Formula; Space group; System; Theory; Remark; Result; lab value
orthorhombic Al4AsN3; Pmm2; -; GGA-PBEsol; -; volume per atom 12.6 A^3/atom; -
tetragonal HfRh6Zr; P4/mmm; fixed HfNbRh6 cell; HISS+SOC; -; calculated bandgap 0.00 eV; -
orthorhombic CuGeO3; Pmma; -; r2SCAN0; not the ground state; calculated bandgap 4.52 eV; band gap = 3.5 eV (orthorhombic chain germanate, optical absorption)
tetragonal Si2Ti2V; P4/mbm; under uniaxial strain of +0.5% in the [110] direction; GGA-PBEsol; -; "density of electronic states g(E) within roughly 0.2 eV on either side of the Fermi level 0.542 states/eV per atom; energy relative to the unstrained structure 0.306 meV per atom; uniaxial tensile stress (negative in compression) 1.359 GPa"; -
trigonal BaY; P-3m1; -; PET-OMat-S (machine-learned potential); -; heat of formation 0.18 eV/atom; -
rhombohedral Cl6GeNa2Sn; R3; under uniaxial strain of -1% in the [1-100] direction; GGA-PBEsol; -; volume per atom 27.6 A^3/atom; -
tetragonal Br5ClCs2Sn; I4mm; -; r2SCAN meta-GGA; -; calculated direct band gap 1.911 eV; -
tetragonal F4In2Pb; I4/mmm; -; rVV10; -; CBM effective mass 0.33 m0; -
hexagonal-diamond germanium; -; under +4.5% shear between [0001] and [11-20]; BEEF-vdW; -; lowest optical phonon frequency at Γ (imaginary shown as negative) 59.47 1/cm; -
tetragonal MoRu2W3; P4/mmm; -; GGA-PBEsol; -; lowest optical phonon frequency at Γ (imaginary shown as negative) 16.28 1/cm; -
Ca3Fe2PbO9; P-3m1; -; GGA-PBEsol; -; "density of electronic states g(E) within roughly 0.4 eV on either side of the Fermi level 0.256 states/eV per atom; spin polarization P close to the Fermi level -64.45 %; G_Hill 52.80 GPa; Young's modulus E in the Hill approximation 130.6 GPa; elastic stiffness coefficient c11 191.6 GPa; elastic stiffness coefficient c12 68.30 GPa"; -
orthorhombic Ba4CdZn; Cmmm; -; vdW-DF3-opt1; -; volume per atom 41.7 A^3/atom; -
orthorhombic Ga3In2P4Sb; Imm2; -; HSE12s; -; calculated direct band gap 0.856 eV; -
trigonal Mg2S3SeZn2; P3m1; under uniaxial strain of -1% in the [11-20] direction; GGA-PBEsol; -; "lowest optical phonon frequency at Γ (imaginary shown as negative) 38.94 1/cm; mean high-frequency relative permittivity 5.321; directionally averaged long-wavelength refractive index 2.307"; -
Co5Ge; P2/m; -; r2SCAN+rVV10; -; volume per atom 11.2 A^3/atom; -
LaIrIn3; I4mm; -; DFT-LDA; -; heat of formation -0.42 eV/atom; -
rhombohedral Pb6SiSn3; R3m; -; GGA-PBEsol; -; volume per atom 37.0 A^3/atom; -
monoclinic BiSbSeTe2; C2/m; -; HSE06+D3(BJ); -; volume per atom 29.7 A^3/atom; -
rhombohedral CdMn2O6Zr; R3; -; HSE06 hybrid DFT; without LO-TO splitting; highest phonon wavenumber at q = 0 (without LO–TO splitting) 645 1/cm; -
In6Al2O; Fm-3m; on the lattice of Sc6Al2O; HSE06 hybrid DFT; doubtful; density of electronic states g(E) within roughly 0.2 eV on either side of the Fermi level 0.343 states/eV per atom; -
hexagonal Ru2Ta; P-6m2; -; r2SCAN meta-GGA; -; ρ_0λ along c 19.39 10⁻¹⁶ Ω m²; -
trigonal Mo2N5Nb2Ti; P3m1; -; LDA (VWN); -; density of electronic states g(E) within roughly 0.2 eV on either side of the Fermi level 0.407 states/eV per atom; -
orthorhombic Ba2Bi3; Immm; (001) biaxial strain, ε = +1%; GGA-PBEsol; without LO-TO splitting; highest phonon wavenumber at q = 0 (without LO–TO splitting) 105 1/cm; -
orthorhombic As5Ga6P; C222; -; DFT-LDA; -; volume per atom 21.8 A^3/atom; -
monoclinic Y2S3 (yttrium sulfide); C2/m; -; r2SCAN meta-GGA; -; frequency of the highest optical mode at Γ in the computed cell 310.6 1/cm; -
rhombohedral InLaTe2; R3m; under uniaxial strain of -1% in the [11-20] direction; r2SCAN meta-GGA; -; volume per atom 38.1 A^3/atom; -
In2AlP2N; Cm; -; GGA-PBEsol; -; lowest optical phonon frequency at Γ (imaginary shown as negative) 78.21 1/cm; -
Li2SrO2; P-3m1; -; GGA-PBEsol; -; CBM effective mass 0.73 m0; -
AgLa2C3O9F; P-6m2; -; SevenNet-l3i5 (machine-learned potential); without LO-TO splitting; highest phonon wavenumber at q = 0 (without LO–TO splitting) 1421 1/cm; -
tetragonal CuLiMgS4Sn; I-4; -; MACE-MPA-0 (machine-learned potential); -; "G_Hill 20.06 GPa; Young's modulus E in the Hill approximation 52.74 GPa; frequency of the highest optical mode at Γ in the computed cell 371.8 1/cm; ΔE_mix vs. I-42m MgCu2SnS4 and I-42m MgLi2SnS4 5.695 meV per atom; Poisson's ratio (Voigt–Reuss–Hill average) 0.315; longitudinal acoustic velocity (polycrystalline average) 4.765 km s⁻¹"; -
ZrTe2S6; C2/m; -3% biaxial strain in the (001) plane; HSE06+D3(BJ); without LO-TO splitting; highest phonon wavenumber at q = 0 (without LO–TO splitting) 337 1/cm; -
monoclinic KNO2 (potassium nitrite); Cm; -; GGA-PBEsol; -; heat of formation -1.02 eV/atom; formation enthalpy = -370.2 kJ/mol (monoclinic, 298 K)